Calculated properties

When HfC (P6₃/mmc) is calculated with rVV10, the volume per atom is 15.1 Å³ per atom.

We ran GGA-PBEsol on PtTi₃Si₄ (Pm) (+3% (001) biaxial strain) and found that its unit cell dimension a is 5.072 Å, its lattice constant b is 3.828 Å, its c is 6.081 Å, its mass density is 6.357 g cm⁻³, its mean nearest-neighbour distance is 2.509 Å and its distance from platinum to the closest atom in its first coordination shell is 2.476 Å.

When Al₃PAs₂ (Cmc2₁) (under uniaxial strain of +1.5% in the [010] direction) is calculated with GGA-PBEsol, the unit cell dimension a is 11.80 Å, the lattice constant b is 6.953 Å, the c is 6.480 Å, the mass density is 3.269 g cm⁻³, the mean nearest-neighbour distance is 2.403 Å and the distance from phosphorus to the closest atom in its first coordination shell is 2.374 Å.

When NbTiCrN₃ (P-3m1) is calculated with WC, the mean density of states in a window of roughly ±0.4 eV centred on EF is 0.438 states/eV per atom, the spin polarisation in the vicinity of the Fermi level is -0.41 % and the max. atomic spin moment ms is 2.238 Bohr magnetons.

When YLaMgO₄ (I4mm) (under 4 GPa pressure) is calculated with PET-MAD-S 1.6 (machine-learned potential), the volume per atom is 12.3 Å³ per atom.

When Al₈Mn₂Mo (C2/m) is calculated with GGA-PBE, the total magnetic moment per atom is 0.26 μ_B/atom.

When CaCuZrO4 (I4mm) is calculated with SevenNet-l3i5 (machine-learned potential), the volume per atom is 12.0 Å³ per atom.

We ran rVV10 on Zr₂Hf₃S₃Se₇ (P3m1) (-0.75% (0001) biaxial strain) and found that its strain energy per atom is 1.171 meV/atom and its average in-plane normal stress (+ tensile, − compressive) is -1.033 GPa.

When zincblende AlP (F-43m) is calculated with revPBE, the calculated Eg is 1.72 eV. In the lab, it shows a band gap of 2.5 eV (sphalerite, 298 K).

When LiYOS (P3m1) is calculated with GGA-PBE, the static k value is 11.6.

When RuWN (P4/nmm) (under uniaxial strain of -1.2% in the [100] direction) is calculated with r²SCAN, the mean density of states in a window of roughly ±0.2 eV centred on EF is 0.680 states/eV per atom, the strain energy per atom is 2.681 meV/atom and the applied uniaxial stress (σ > 0 for tension) is -6.334 GPa.

When CuSr₂O₄ (I4/mmm) (under uniaxial strain of -3% in the [001] direction) is calculated with DFT-LDA, the strain averaged over the two transverse directions is 0.824 %.

We ran DFT-LDA on Nb₂ZrHf₃N₆ (P3m1) (remark: doubtful: it includes the strain energy of another functional's geometry) and found that its formation energy is -1.91 eV per atom.

We ran GGA-PBEsol on Pb₂ScSbO₆ (P4/mmm) and found that its me* is 0.29 mₑ.

When cubic perovskite TaKO₃ (-1% (001) biaxial strain) is calculated with GGA-PBE (remark: without LO-TO splitting), the highest Γ-point phonon frequency is 539 1/cm. In the lab, unstrained TaKO3 (Pm-3m) shows a highest zone-centre phonon of 546 cm⁻¹ (single crystal, 300 K, hyper-Raman scattering).

We ran AM05 on ScNaK₂F₆ (P4/mmm) (P4/mmm ordered phase, 33% dissimilar pairs) and found that its volume per atom is 16.0 Å³ per atom. As measured, ScNaK2F6 (Fm-3m) has a volume of 15.20 Å³/atom (diffraction).